Calculated properties

LDA gives a two-dimensional (2D) nanosheet of 4Ha-TaSe2 (layer number N = 1) a vacuum work function of 5.82 eV. When TaSe2 (P63/mmc) is measured, the work function is 5.5 eV (film, 4 layers, in-situ ultraviolet photoemission). HSE06 predicts that a (001)-oriented surface of Cl4 Fe1 K1 (space group P21/c) (9.7 Å thin film) has a largest on-site spin moment of 4.042 μ_B. HSE06 predicts that As1 I6 Li2 Tl1 (space group R-3) has a calculated lowest direct band-gap energy E_dir of 2.687 eV and a harmonic average of the effective mass of holes over crystal directions of 0.546 mₑ. PBEsol+D3 gives an aluminum substitutional on thallium in Ag1 Cl6 Li2 Tl1 (space group R3) (site fraction 1/4) (remark: doubtful: it includes the strain energy of another functional's geometry) a substitution energy E_sub of -3.37 eV. r2SCAN gives a neutral Cs vacancy in Cs2PdH2 (space group I4/mmm) (25-atom cell) a mean outward displacement of first-shell atoms from the defect site of 0.110 Å and a largest displacement magnitude among host-lattice atoms of 1.760 Å. PBEsol predicts that a neutral zinc antisite on the platinum site (5-fold site) in Ba2 Pt3 Si4 Zn1 (space group P-4m2) (30 atoms per supercell) has a density of states within about 0.4 eV of the Fermi energy of 0.451 states/eV per atom. SevenNet-0 (machine-learned potential) predicts that Cs2 Se1 Te3 Ti2 (space group P1) has a bulk modulus of 11 GPa. OFR2 predicts that a neutral tin vacancy in C2 In1 Sn1 Ti4 (space group P-6m2) (32-atom supercell, referenced to the pure elements) (remark: doubtful: it includes the strain energy of another functional's geometry) has a formation energy of 1.91 eV.